[r2SCAN+rVV10] GeSe2 in P4_2/nmc, on the lattice of GeS2: calculated smallest valence-to-conduction band gap at the same k-point = 0.895 eV [measured: unstrained GeSe2 (P21/c): band gap 2.5 eV (crystalline)]
[PBEsol] hafnium nickel germanide HfNiGe in F-43m: bulk elastic modulus = 159 GPa
[SevenNet-0 (machine-learned potential)] calcium zirconium oxide CaZr4O8 in R-3m: mean atomic volume = 16 Å^3/atom
[MACE-MPA-0 (machine-learned potential)] Ga4GeHfO14Si2 in Cm: mean atomic volume = 12 Å^3/atom
[rigid-ion Morse (force field)] O4SiTi in Pmn2_1 (remark: without LO-TO splitting): top zone-centre optical mode = 956 1/cm
[r2SCAN] C2Ca-II in C2/c: E − E(R-3m) = -52.08 meV/atom
[PBEsol] strontium ruthenium tin oxide Sr2RuSnO6 in I4/m, -1.6% uniaxial strain along [001]: D(E) averaged from about 0.2 eV below to about 0.2 eV above EF = 0.467 states/eV per atom, spin polarization near the Fermi level = -99.46 %, maximum local spin moment = 1.375 Bohr magnetons, E_strain = 2.548 meV/atom, σ_uniaxial (tensile > 0) = -4.153 GPa
[PBE+D3(BJ)] Nb2S3Te in P-3m1: ρ = 5.588 g/cm³, mean distance to the closest neighbouring atom = 2.518 Å, a-axis length = 3.380 Å, unit cell dimension c = 24.60 Å, mean Nb-site bond distance (CN = 6) = 2.549 Å
[RPBE] CGe2Si in Pmm2, +1% uniaxial strain along [010]: D(E) averaged from about 0.2 eV below to about 0.2 eV above EF = 0.222 states/eV per atom, average band velocity magnitude at EF = 9.106 10⁵ m/s
[PBE] hafnium zirconium silicide HfZrSi2 in P2_1/m, +1% biaxial strain in the (001) plane: mean atomic volume = 18 Å^3/atom
[PBE+D3(BJ)] STeW in R3m, R3m order with 55% unlike pairs: mean atomic volume = 22 Å^3/atom
[r2SCAN] lithium hydride LiH in Fm-3m, +1.5% uniaxial strain along [110] (remark: without LO-TO splitting): top zone-centre optical mode = 628 1/cm [measured: unstrained LiH (Fm-3m): highest zone-centre phonon 592 cm⁻¹ (zone-centre TO phonon)]